Formula & Symmetry & Case & Functional & Remark & Result & observed \\
\hline
Zr4CoPd & #97 & - & DFT-LDA & - & volume 18.1 Å³/atom & - \\
Cu4Zr2Se3S3 & #8 & (001) plane strained biaxially by -1.5% & HSE & - & calculated smallest direct gap 1.324 eV & - \\
MgZnGeS4 & #82 & +1.2% axial strain in the [110] direction & r²SCAN & - & lattice constant c 10.36 Å; density 3.145 g/cm³; mean distance to the nearest neighbour 2.279 Å; shortest distance from Zn to its first shell of neighbours 2.336 Å; longest distance from Zn to its first shell of neighbours 2.337 Å; mean transverse strain -0.315 % & - \\
Pd2AsTe & #187 & - & AM05 & - & formation energy -0.28 eV/atom & - \\
KAlS3 & #36 & - & r²SCAN & - & calculated smallest direct gap 1.459 eV & - \\
Ga3Al2P3Sb2 & Imm2 & -2% biaxial strain in the (001) plane & GGA-PBEsol & - & volume 22.8 Å³/atom & - \\
Sr2SnS4 & #40 & - & HISS & - & volume 27.1 Å³/atom & volume 26.61 Å³/atom (diffraction) \\
Mn5S2Te3 & R3m & on the lattice of Zn5S2Te3 & r²SCAN & - & net magnetic moment 2.47 μB/atom & - \\
La3Y3Zn3Mg2Al & #44 & - & r²SCAN & - & lattice constant a 5.284 Å; lattice constant b 15.96 Å; lattice constant c 7.509 Å; density 5.009 g/cm³; mean distance to the nearest neighbour 3.192 Å & - \\
Hf2SnS4Te2 & #8 & - & DFT-LDA & - & density of states within about 0.4 eV of the Fermi level 0.242 states/eV per atom & - \\
Li4BrCl3 & #38 & - & HSE06+BSE & - & binding energy of the lowest direct exciton 0.967 eV; energy of the lowest bright exciton 5.541 eV; refractive index at 589 nm with excitons 1.742 & - \\
isokite (CaMgPO4F) & - & strained +3.38% in shear between [100] and [010] & SCAN+rVV10 & - & calculated band gap 6.47 eV & - \\
In2Al3N5 & #166 & -1% axial strain in the [11-20] direction & GGA-PBEsol & - & lowest optical phonon at the zone centre (negative if imaginary) 88.91 cm⁻¹; mean lattice thermal conductivity at 300 K 11.86 W/(m K); lattice thermal conductivity across the c axis at 300 K 13.45 W/(m K); lattice thermal conductivity along the c axis at 300 K 8.679 W/(m K); mean lattice thermal conductivity at 300 K with a single isotope of each element 11.87 W/(m K) & - \\
Pd4Ag & #166 & - & GGA-PBEsol & - & volume 14.9 Å³/atom & - \\
HfZr2WN4 & #25 & - & GGA-PBEsol & without LO-TO splitting & highest zone-center phonon frequency 661 cm-1 & - \\
Y2HfN3 & #139 & - & r²SCAN & - & phonon-limited resistivity at 300 K 17.9 μΩ cm & - \\
spinel titanium(IV) sulfide & - & (110) plane strained biaxially by -0.75% & PET-MAD-S 1.6+D3(BJ) (machine-learned potential) & - & lowest optical phonon at the zone centre (negative if imaginary) 109.3 cm⁻¹ & - \\
lead(IV) chloride (PbCl4) & #121 & - & rVV10 & - & calculated smallest direct gap 1.156 eV & - \\
MoNb5N6 & #187 & - & HSE & - & calculated band gap 0.00 eV & - \\
NaCaBi & #216 & - & MS2 & - & calculated smallest direct gap 1.203 eV & - \\
CaPdGa2Pb & #107 & - & PET-OMat-S (machine-learned potential) & - & lowest optical phonon at the zone centre (negative if imaginary) 51.45 cm⁻¹ & - \\
Hf2TiSSe5 & #156 & - & r²SCAN+rVV10 & - & calculated smallest direct gap 0.352 eV & - \\
Zn4CdS3Te2 & #1 & - & DD-r²SCANH+SOC & - & calculated band gap 2.58 eV & - \\
AlGa2Ge & #123 & - & PET-OMat-S (machine-learned potential) & - & formation energy 0.10 eV/atom & - \\
NaSbTi2O6 & #12 & - & DD-PBE0 & - & calculated band gap 3.48 eV & - \\
NbTa2VC2 & #6 & - & r²SCAN+SOC & - & density of states within about 0.2 eV of the Fermi level 0.298 states/eV per atom & - \\
ZnSc2SSe3 & #1 & - & PET-OMat-S (machine-learned potential) & - & elastic Debye temperature 176.5 K & - \\
W2IrPt & #65 & - & BEEF-vdW & doubtful & mean Fermi velocity 4.670 10⁵ m/s & - \\
omega-phase titanium & - & -1.5% axial strain in the [0001] direction & GGA-PBEsol & - & density of states within about 0.2 eV of the Fermi level 0.987 states/eV per atom; mean Fermi velocity 2.226 10⁵ m/s; energy relative to the unstrained cell 2.878 meV/atom; uniaxial stress, positive in tension -3.710 GPa & - \\
PdAu4Sn & #12 & (010) plane strained biaxially by +0.75% & r²SCAN & without LO-TO splitting & highest zone-center phonon frequency 140 cm-1 & - \\
BeMg3Te3S & #8 & - & r²SCAN & - & static dielectric constant 7.9 & - \\
HfHgSe2 & P3m1 & - & DFT-LDA & - & calculated band gap 0.48 eV & - \\